SrNiSiN [P4/nmm] by SevenNet-0 (machine-learned potential) (remark: doubtful: it relaxed to a cell whose proportions differ from the given one's by over 8%) => volume 15.8 Å³ per atom
Zr4NbGa3 [I4/mcm] by HSE06 => volume 19.2 Å³ per atom
monoclinic SnPdSe4 [P2_1/c] by PET-MAD-S 1.6 (machine-learned potential) (remark: doubtful: it relaxed to a cell whose proportions differ from the given one's by over 8%) => volume 24.2 Å³ per atom
orthorhombic TaAgSe2S [Cmc2_1] by PBEsol => volume 19.6 Å³ per atom
hexagonal MnO [P-62m] by r2SCAN (remark: doubtful) => volume 11.7 Å³ per atom [experiment: MnO (Fm-3m): volume = 10.98 Å³/atom (diffraction)]
InAlPSb [P21/m] by r2SCAN => volume 23.0 Å³ per atom
orthorhombic Li2KSb [Pmmn] by r2SCAN => volume 27.5 Å³ per atom
B1 CrN by PET-OMat-S (machine-learned potential) (remark: not the ground state) => volume 8.8 Å³ per atom [experiment: volume = 8.92 Å³/atom (diffraction)]
BaCaMg4Bi4 [Cmmm] by HSE06 => volume 31.0 Å³ per atom
orthorhombic Zn11Ba3 [Immm] by HSE06 => volume 22.7 Å³ per atom
monoclinic ordered Mg0.8Zn0.2S0.8Te0.1Se0.1 [Cm] by MACE-MPA-0 (machine-learned potential) => volume 23.9 Å³ per atom
orthorhombic Al4CuPdY2 [Amm2] by PET-OMAD-S (machine-learned potential) => volume 18.1 Å³ per atom
orthorhombic Co4Ti3Ge4 [Immm] by r2SCAN => volume 13.5 Å³ per atom
Rb2NbBr2I4 [C2/m] by r2SCAN => volume 39.3 Å³ per atom
monoclinic Mo2CrWZr2 [C2/m] by r2SCAN => volume 17.5 Å³ per atom
CaHfSb2 [R-3m] by PBEsol => volume 26.9 Å³ per atom
monoclinic ordered Ca2IrRhAl0.5Ga0.5 [C2] by PET-MAD-S 1.6 (machine-learned potential) => volume 20.4 Å³ per atom
tetragonal ordered Sn0.5Ge3.5C [I-4m2] by PET-OMAD-S (machine-learned potential) => volume 18.9 Å³ per atom
cubic antiperovskite Ca3SiO by r2SCAN => volume 20.9 Å³ per atom [experiment: Ca3SiO (Pnma): volume = 20.98 Å³/atom (diffraction)]
monoclinic InSn2SbTe5 [P2_1] by r2SCAN+rVV10 => volume 33.2 Å³ per atom
monoclinic CuPS3 [C2/m] by LDA (remark: doubtful: it relaxed to a cell whose proportions differ from the given one's by over 8%) => volume 17.9 Å³ per atom
monoclinic Ga2Ni4Nd2Ca [C2/m] by PBEsol => volume 18.0 Å³ per atom
monoclinic PtFeZr2SbAs [Cc] by MACE-MPA-0 (machine-learned potential) => volume 19.1 Å³ per atom
MnCr3Co4Ge4 [C2/m] by PET-OMat-S (machine-learned potential) => volume 12.2 Å³ per atom